Calculations on rock-salt ZrN ((001) biaxial strain, ε = -1.5%) with RPBE yield a calculated band gap of 0.00 eV. Experiment gives unstrained ZrN (Fm-3m) a band gap of 0 eV (a metal, no gap).
With PBEsol, we obtain for trigonal HfTaMoC₃ (space group P3̄m1, trigonal) (under an applied pressure of 15 GPa) a calculated band gap of 0.00 eV.
With HSE06, we obtain for InGaAl2P4 (space group P3m1) (P3m1 order with 10% unlike pairs) a calculated band gap of 1.88 eV.
With TPSS, we obtain for FeSeS (space group Pmn21) (+1.2% biaxial strain in the (100) plane) a calculated band gap of 0.66 eV.
Calculations on tetragonal RuCuAl₄ (space group P4/nmm, tetragonal) ((001) biaxial strain, ε = +1%) with r²SCAN yield a calculated band gap of 0.00 eV.
With PBE, we obtain for trigonal Cu₄SSeTe₂ (space group P3m1, trigonal) a calculated band gap of 0.00 eV.
Calculations on trigonal Zr₃Mo₂AlN₆ (space group P3m1, trigonal) with r²SCAN+SOC yield a calculated band gap of 0.00 eV.
With PBE, we obtain for Zn3S2Se (space group P3m1) a calculated band gap of 1.31 eV.
With PBEsol, we obtain for ZrTa6C7 (space group R-3m) (at 4 GPa) a calculated band gap of 0.00 eV.
With PBEsol, we obtain for orthorhombic BaSrSnTiO₆ (space group Pmmm, orthorhombic) (+1.5% strain applied along the [001] axis) a calculated band gap of 2.55 eV.
With HSE06@PBE, we obtain for α-GeTe (space group R3m) a calculated band gap of 0.64 eV. In the lab, it shows an optical gap of 0.5 eV.
With r²SCAN, we obtain for Hg2FI (space group I4mm) a calculated band gap of 2.23 eV.
Calculations on hexagonal CaCdGeP₂ (space group P6₃mc, hexagonal) (ε = +2% along [112̄0], all other strain components zero) with PBEsol yield a calculated band gap of 0.00 eV.
With GW (G0W0@PBE), we obtain for HfZrO4 (space group P-4m2) (+1.5% biaxial strain in the (001) plane) a calculated band gap of 5.59 eV.
Calculations on rhombohedral In₃GaO₆ (space group R32, rhombohedral) ((101̄0) biaxial strain, ε = +2.25%) with PBE+D3(BJ) yield a calculated band gap of 1.14 eV.
With HSE06@PBE, we obtain for orthorhombic Al₃B₅N₈ (space group Pmm2, orthorhombic) (under an applied pressure of 6 GPa) a calculated band gap of 4.85 eV.